When ZnCr2Se4 (Fd-3m) is measured, the density is 5.49 g/cm³ (spinel, pycnometric) and a = 10.51 Å (cubic spinel, single crystal, 300 K, single-crystal x-ray diffraction). PBE gives ZnCr₂Se₄ (Fd-3m) a mass per unit volume of 5.423 g/cm³, a mean distance to the closest neighbouring atom of 2.502 Å, an a-axis lattice constant of 10.59 Å and a mean interatomic distance between zinc and its 4 nearest neighbouring atoms of 2.486 Å.
PBEsol gives In₂GaAlSb₂As₂ (Cm) a mass per unit volume of 5.258 g/cm³, a mean distance to the closest neighbouring atom of 2.567 Å, an a-axis lattice constant of 14.30 Å, a unit-cell parameter b of 4.319 Å, a unit cell dimension c of 7.473 Å and a cell angle beta (conventional cell) of 100.0 degrees.
Experimentally, Ta3Sn (Pm-3n) has a = 5.278 Å (X-ray diffraction). PBE predicts that A15 Ta₃Sn has a mass per unit volume of 14.57 g/cm³, a mean distance to the closest neighbouring atom of 2.740 Å, an a-axis lattice constant of 5.323 Å and a mean interatomic distance between tin and its 12 nearest neighbouring atoms of 2.976 Å.
Experiment gives TiNiSi (Pnma) a = 6.148, b = 3.67, c = 7.017 Å (diffraction, on the paper's own axes). PBE predicts that orthorhombic TiNiSi has a mass per unit volume of 5.634 g/cm³, a mean distance to the closest neighbouring atom of 2.401 Å, an a-axis lattice constant of 6.161 Å, a unit-cell parameter b of 3.665 Å, a unit cell dimension c of 7.031 Å and a mean interatomic distance between silicon and its 9 nearest neighbouring atoms of 2.488 Å.
PBE predicts that Hf₂Nb₄B₄C (C2) has a mass per unit volume of 8.723 g/cm³, a mean distance to the closest neighbouring atom of 2.253 Å, an a-axis lattice constant of 5.684 Å, a unit-cell parameter b of 9.821 Å, a unit cell dimension c of 5.696 Å and a cell angle beta (conventional cell) of 110.2 degrees.
PBE predicts that Na4MgTe2Br2 (I4/mmm) has a mass per unit volume of 3.494 g/cm³, a mean distance to the closest neighbouring atom of 2.871 Å, an a-axis lattice constant of 5.935 Å, a unit cell dimension c of 14.34 Å and a mean interatomic distance between bromine and its 6 nearest neighbouring atoms of 2.980 Å.
PBE gives TaNbCN (Cm) a mass per unit volume of 11.07 g/cm³, a mean distance to the closest neighbouring atom of 2.243 Å, an a-axis lattice constant of 6.007 Å, a unit-cell parameter b of 5.749 Å, a unit cell dimension c of 5.209 Å and a cell angle beta (conventional cell) of 90.01 degrees.
PBE predicts that Si7C (P-43m) has a mass per unit volume of 2.472 g/cm³, a mean distance to the closest neighbouring atom of 2.139 Å, an a-axis lattice constant of 5.194 Å, a mean interatomic distance between carbon and its 4 nearest neighbouring atoms of 2.020 Å and a mean interatomic distance between silicon and its 4 nearest neighbouring atoms of 2.290 Å.